DFT results

hexagonal RhB (rhodium monoboride) (P6̄m2) by DFT (PBEsol) → basal-plane resistivity due to electron-phonon scattering at 300 K 37.87 micro-ohm cm, ρph(300 K) along c 78.36 micro-ohm cm, electron-phonon coupling strength λ 0.489, electron mean free path at 300 K 4.911 nm
tetragonal Ca-Pd-Au-Ga compound CaPdAuGa₂ (I4̄m2) by HSE06 hybrid DFT → calculated bandgap energy 0.00 eV
La2CoNiO6 (R-3) by r²SCAN+rVV10 → E_f -2.60 eV per atom
2H-tungsten diselenide, shear strain of +3% between the [112̄0] and [0001] directions by HSE06+D3(BJ) → calculated minimum vertical band gap 1.944 eV; vs experiment: unstrained WSe2 (P63/mmc): smallest direct gap = 1.69 eV (0 K, reflectance of the A exciton)
Mo3Zn (Pm-3n) by r2SCAN meta-GGA → calculated bandgap energy 0.00 eV
Cu3P (Pm-3m) by SevenNet-l3i5 (machine-learned potential) → lowest optical-branch frequency at the BZ center (negative for an imaginary mode) -127.3 cm-1
hexagonal TiSe (titanium monoselenide) (P6̄m2) by r2SCAN meta-GGA → a 3.418 Å, c 3.380 Å, volumetric mass density 6.159 g/cm^3, average nearest-neighbor distance 2.598 Å, mean separation ⟨d⟩ between selenium and its 6 closest neighbors 2.598 Å
tetragonal manganese platinum germanide (Mn₂PtGe) (P4/mmm), [100] axis strained by -3.6%, remaining dimensions unchanged by HSE06 hybrid DFT (remark: without LO-TO splitting) → highest optical phonon frequency at Γ 256 cm-1
tetragonal gallium aluminum antimonide (GaAlSb₂) (P4̄m2) by DFT (PBEsol) → Voigt–Reuss–Hill shear modulus 29.99 GPa, VRH-averaged elastic modulus E 75.71 GPa, elastic stiffness c11 98.64 GPa, elastic stiffness c12 21.79 GPa, elastic stiffness c13 39.05 GPa
W2Ge (P-3m1) by DFT-LDA → N(E) within ~0.2 eV of EF 0.550 states/eV per atom, mean Fermi velocity ⟨vF⟩ 5.707 10⁵ m/s
monoclinic vanadium platinum germanide (VPtGe) (P2₁/m), ε_biax = +4.5% in the (100) plane, all other strains zero by DFT (PBEsol) (remark: doubtful: two programs disagree under PBEsol) → elastic strain energy 71.42 meV atom⁻¹
monoclinic Zr₂TaNbO₈F₂ (P2), ε_biax = +2.25% in the (001) plane, all other strains zero by DD-RSH-CAM → calculated bandgap energy 6.26 eV